CdZn<sub>6</sub>Se<sub>3</sub>Te<sub>4</sub> [#160], +1% equibiaxial strain in (0001); r²SCAN; out-of-plane strain ε<sub>⊥</sub> for the (0001) orientation -0.603 %
ordered In<sub>0.5</sub>Al<sub>0.5</sub>P [#156], at the lattice parameters of GaAlP<sub>2</sub>; GGA-PBE; static dielectric constant 11
SnSi3C2Ge2 [Cm], -1% biaxial strain in the (001) plane; r²SCAN; average DOS within approximately ±0.2 eV of the Fermi level 0.050 states/eV per atom; strain energy E<sub>s</sub> 2.479 meV atom⁻¹; mean in-plane stress (negative in compression) -2.204 GPa
WMoP3N [Cm]; PET-MAD-S 1.6 (machine-learned potential); formation enthalpy -0.3 eV/atom
zirconium orthogermanate [#119], at 6 GPa; GGA-PBEsol; relative volume change -3.069 %
Co<sub>3</sub>Sn<sub>2</sub> [#166]; r²SCAN; average DOS within approximately ±0.2 eV of the Fermi level 0.652 states/eV per atom; spin polarization near the Fermi level -44.42 %; largest atomic spin magnetic moment 1.427 μB
Au2In3Sn [R-3m], R-3m order with 25% unlike pairs; r²SCAN+SOC (remark: doubtful: it includes the strain energy of another functional's geometry); configurational energy (R3m ordering taken as zero) 4.100 meV atom⁻¹
19H-SiC [P3m1]; GGA-PBE; length of lattice vector a 3.099 Å; lattice constant c 48.18 Å; calculated density 3.156 g cm⁻³; average distance from each atom to its closest neighbor 1.898 Å; smallest first-neighbour distance of silicon 1.897 Å; longest Si–X distance (X = first-shell neighbor) 1.907 Å [measured: a = 3.073, c = 47.75 Å (α, 19-layer); SiC (α (hexagonal), P63mc): density = 3.217 g/cm³]
NaBiSe<sub>2</sub> [#227]; GGA-PBE; computed VBM–CBM gap 1.4 eV
B2 CoGa [Pm-3m], -2.4% uniaxial strain along [110]; GGA-PBE (remark: without LO-TO splitting); highest optical phonon frequency at Γ 237 1/cm
lutetium orthotantalate [#5]; GGA-PBE; calculated density 9.019 g cm⁻³; average distance from each atom to its closest neighbor 1.976 Å; length of lattice vector a 9.964 Å; b lattice parameter 11.72 Å; lattice constant c 7.145 Å; ∠(a, c) of the conventional cell 132.1 ° [measured: LuTaO4 (phase not stated): density = 9.75 g/cm³]
Al3P2As [Imm2]; GGA-PBEsol; m<sub>h</sub>* (harmonic average over directions) 0.301 m₀
HfTiO4 [P4/mmm]; GGA-PBE; volume per atom 10 Å³ per atom
YScGaN<sub>3</sub> [#156], -1% equibiaxial strain in (0001); GGA-PBEsol; computed smallest valence-to-conduction band gap at the same k-point 1.730 eV
SnHf<sub>2</sub>O<sub>6</sub> [#21]; GGA-PBEsol (remark: without LO-TO splitting); highest optical phonon frequency at Γ 952 1/cm
KMgYN<sub>2</sub> [#115], at 3 GPa; DFT-LDA (remark: doubtful); m<sub>h</sub>* (harmonic average over directions) 2.272 m₀
ordered Sn<sub>0.0625</sub>Si<sub>0.4375</sub>Ge<sub>0.5</sub> [#115]; GFN1-xTB (tight binding) (remark: without LO-TO splitting); highest optical phonon frequency at Γ 348 1/cm
AuGaSeTe [#160], +1% equibiaxial strain in (0001); SevenNet-0 (machine-learned potential); volume per atom 29 Å³ per atom
ditantalum pentoxide [#65], -1.5% [100] uniaxial strain; GGA-PBE; volume per atom 14 Å³ per atom [measured: unstrained Ta2O5 (Pmmm): volume = 12.73 Å³/atom (diffraction)]
Pb2SSe [P3m1], on the lattice of Hg2SSe; HSE; computed VBM–CBM gap 1.0 eV [measured: unstrained PbS0.5Se0.5 (alloy, Fm-3m): band gap = 0.33 eV (300 K)]
nickelous oxide, isolated sheet; revPBE; net magnetic moment μ 0.6 Bohr magnetons per atom
Ge2Sb2Te5 [Cm]; LAK; computed VBM–CBM gap 0.0 eV [measured: Ge2Sb2Te5 (amorphous): optical gap = 0.7 eV (approximate)]
ordered Ta<sub>0.5</sub>Nb<sub>0.5</sub>AsO<sub>5</sub> [#6]; PET-OMat-S+D3(BJ) (machine-learned potential); bulk modulus B<sub>0</sub> 117 GPa
ordered Ba<sub>0.5</sub>Sr<sub>0.5</sub>RuO<sub>3</sub> [#38]; GGA-PBEsol; longest Ru–X distance (X = first-shell neighbor) 2.040 Å
WPtSe4 [P2/m]; DFT-LDA (remark: doubtful: it includes the strain energy of another functional's geometry); formation enthalpy -0.2 eV/atom
LiPdGa<sub>2</sub> [#225]; PET-OMat-S (machine-learned potential) (remark: without LO-TO splitting); highest optical phonon frequency at Γ 336 1/cm
InAlO3 [P63/mmc], at 4.5 GPa; GGA-PBEsol; static dielectric constant 10
cubic cadmium monosulfide [#216]; GGA-PBEsol; bulk modulus B<sub>0</sub> 61 GPa [measured: CdS (P63mc): bulk modulus = 61.5 GPa]
bismuth oxyselenide [#139]; GGA-PBEsol; volume per atom 19 Å³ per atom [measured: volume = 18.49 Å³/atom (diffraction)]
ScTi<sub>3</sub>N<sub>4</sub> [#221], -2% equibiaxial strain in (001); GGA-PBE; volume per atom 10 Å³ per atom
In<sub>4</sub>Ga<sub>2</sub>P<sub>3</sub>As<sub>3</sub> [#8]; PET-OMat-S+D3(BJ) (machine-learned potential); volume per atom 25 Å³ per atom
LaYAl<sub>2</sub>O<sub>6</sub> [#123], under +1.5% shear between [110] and [001]; GGA-PBE; effective mass of electrons 0.52 m₀